Within r2SCAN, CaInB2O6 (R-3) is found to have a L* value of 29, a CIELAB a* (+ red, − green) of 6, a CIE b* of 7 and a chroma (C*ab) of 9.
Within r2SCAN, CrRh2Pd intermetallic (R-3m) is found to have a Cr–Rh nearest-neighbor distance of 2.57 Å and a nearest-neighbour Pd–Pd distance of 2.71 Å.
Within r2SCAN, TbOs2 intermetallic (P6_3/mmc) is found to have a formation energy from the elements of -0.34 eV per atom.
Within r2SCAN, Ru2CeCP (Cmcm) is found to have a Ce 5d projected DOS at the Fermi level (states/eV per Ce atom) of 0.22, a Ce 4f projected DOS at the Fermi level (states/eV per Ce atom) of 0.77, a Ru 4d projected DOS at the Fermi level (states/eV per Ru atom) of 0.41, a C 2p projected DOS at the Fermi level (states/eV per C atom) of 0.11 and a P 3p projected DOS at the Fermi level (states/eV per P atom) of 0.070.
Within r2SCAN, calcium nickel germanide (Ca3Ni2Ge4) (C2/m) is found to have a mean atomic volume of 20.8 Å³ per atom.
LaNi6Cu6 (Immm) was studied in r2SCAN, where its real part of the dielectric constant at a wavelength of 633 nm equals -3.9 and its imaginary part of the relative permittivity at 633 nm equals 20.
calcium silver silicide (CaAgSi2) (Cmcm) was studied in r2SCAN, where its R at λ = 450 nm equals 42 %, its R at λ = 550 nm equals 41 %, its R at λ = 633 nm equals 41 % and its R at λ = 650 nm equals 40 %.
Within r2SCAN, Fe3Ni2Pd intermetallic (Cmmm) (remark: metallic, and in good metals electrons carry most of the heat) is found to have a bulk/shear modulus ratio of 2.43, a longitudinal elastic wave velocity (vl) of 5.68 km s⁻¹, a transverse sound velocity of 2.93 km s⁻¹, a vm of 3.28 km s⁻¹, a T_Debye of 426 K and a minimum lattice thermal conductivity κ_min of 1.2 W/mK.
ScCu2Ga3 intermetallic (Immm) was studied in r2SCAN, where its ε″ (interband, 3 eV) equals 16 and its ε″ (interband, 5 eV) equals 8.3.
NbPt2Cu intermetallic (I4/mmm) was studied in r2SCAN, where its ε″ (interband, 3 eV) equals 28 and its ε″ (interband, 5 eV) equals 9.5.
copper mercury fluoride (Cu4HgF12) (Immm) was studied in r2SCAN, where its D(EF) with spin-orbit interaction equals 0.09 per eV per atom.
Ta2RhPt (I4/mmm) was studied in r2SCAN, where its density of electronic states at εF equals 0.62 per eV per atom.
gadolinium hafnium nitride (GdHfN2) (R-3m) was studied in r2SCAN, where its D(EF) with spin-orbit interaction equals 0.24 per eV per atom.
radium calcium bismuth sulfide (Ra2Ca2Bi2S) (I4/mmm) was studied in HSE06, where its calculated band-gap energy equals 1.00 eV.
barium zinc arsenide (Ba3Zn2As4) (C2/m) was studied in r²SCAN+rVV10, where its onset of interband transitions equals 0.92 eV, its solar absorptivity of the opaque material equals 66 %, its visible transmittance T_vis at a film thickness of 10 nm equals 38 %, its hyperbolic bandwidth equals 0.04 eV and its mean ε2 over 800–2500 nm (interband only, no Drude term) equals 1.3.
In experiments on CrCuO2 (R-3m), the ordered moment is 2.8 μB (single crystal, for Cr, 5 K, neutron diffraction). delafossite CrCuO2 was studied in r²SCAN+U, where its largest local spin moment inside an integration sphere equals 2.44 Bohr magnetons.